Simulation summary

Within r²SCAN, AgSrSb in P6_3/mmc (non-spin-polarized) is found to have a V/N of 28.6 Å³/atom. In experiments on AgSrSb (P63/mmc), the volume is 27.93 Å³/atom (diffraction).

AlInCu2Te4 in I-4 was studied in r2SCAN with spin-orbit coupling, where its fraction of the CBM spin texture along a single axis (r2SCAN) equals 50 %, its r2SCAN overall share of conduction-band-edge spins along a single axis equals 50 % and its valley splitting at the valence band maximum (r2SCAN) equals 0.000 meV.

TaKSe3 in Cmc2_1 was studied in HSE06, where its V/N equals 29.3 Å³/atom.

LuTaO4 in Pnc2 was studied in HSE06, where its V/N equals 12.5 Å³/atom. In experiments on LuTaO4 (P2/c), the volume is 11.92 Å³/atom (diffraction).

Within r2SCAN+rVV10, CsTlO2 in P41212 is found to have a V/N of 21.0 Å³/atom.

GaIn2Ni3 in P6/mmm was studied in r²SCAN, where its ρ_calc equals 8.18 g/cc, its formation energy ΔE_cp relative to the most competing phases equals 46 meV/atom, its atomization energy per atom equals 3.84 eV atom⁻¹ and its DOS(E_F) equals 0.37 per eV per atom.

Fe2CuBiPbS6 in Cm was studied in r²SCAN, where its calculated direct band gap equals 0.59 eV.

Within PBEsol, Ta5Ge3C in P6_3/mcm is found to have a V/N of 14.9 Å³/atom.

Mn2O3 in Pmma was studied in r²SCAN, where its maximum local moment m_max equals 3.85 Bohr magnetons, its spontaneous magnetization equals 0.00 T, its absolute spin polarisation at the Fermi level equals 0.0 % and its FM stabilisation energy against the most favourable competing order equals -58 meV per magnetic atom. When Mn2O3 (Pbca) is measured, the ordered moment is 4.2 μB (for Mn, 2 K, neutron powder diffraction).

Within r²SCAN, BaLi2 in Fd-3m is found to have a calculated bandgap energy of 0.00 eV.

ZnLu2BaO5 in Pnma (gap: HSE06, wavelength: 589, thickness: 500) was studied in r2SCAN with independent particles and HSE06's gap, where its linear absorption coefficient at a wavelength of 589 nm equals 0.00 per μm.

Ni2NaO4 in R-3m was studied in r2SCAN+U, where its formation energy equals -1.13 eV atom⁻¹.

Within HSE06, CsAu in Pnma is found to have a calculated direct band gap of 0.85 eV and a bandgap calculated with spin–orbit coupling (SOC) of 0.85 eV. In experiments on CsAu (Pm-3m), the optical gap is 2.6 eV (optical absorption).

rock-salt FeN was studied in r²SCAN, where its magnetic moment equals 0.00 Bohr magnetons per atom.

Pb2OI2 in Ibam was studied in HSE06, where its calculated direct band gap equals 2.98 eV.

Within r²SCAN, metamunirite (VNaO3) is found to have a magnetic moment of 0.00 Bohr magnetons per atom.

Within r²SCAN, CoWB in P-62m (non-spin-polarized) is found to have a bulk elastic modulus of 350 GPa.

Within r2SCAN+U, LiNiCoO4 in P4122 is found to have a magnetic moment of 0.00 Bohr magnetons per atom.

Na2YCuSe3 in P63/mmc was studied in HSE06, where its calculated direct band gap equals 1.50 eV, its ρ_calc equals 4.33 g/cc and its formation energy ΔE_cp relative to the most competing phases equals 21 meV/atom.

Within r²SCAN, PaRa2TlO6 in P6_3mc is found to have a calculated bandgap energy of 2.95 eV.

Ag4Na2SeS2 in P3m1 was studied in r²SCAN, where its formation energy equals -0.53 eV atom⁻¹.

zinc-blende GeSi was studied in DD-RSH-CAM with spin-orbit coupling, where its calculated bandgap energy equals 0.95 eV. Experiment gives Si0.5Ge0.5 (alloy, amorphous) an optical gap of 1.43 eV (film, hydrogenated a-Si,Ge:H, about 50 at.% Ge, magnetron sputtered, Tauc plot).

Within r2SCAN+rVV10, Rb4CrAsP2 in I4/m is found to have a magnetic moment of 0.25 Bohr magnetons per atom.

Within r2SCAN+rVV10, PdRbSb in Cmcm is found to have a formation energy of -0.34 eV atom⁻¹.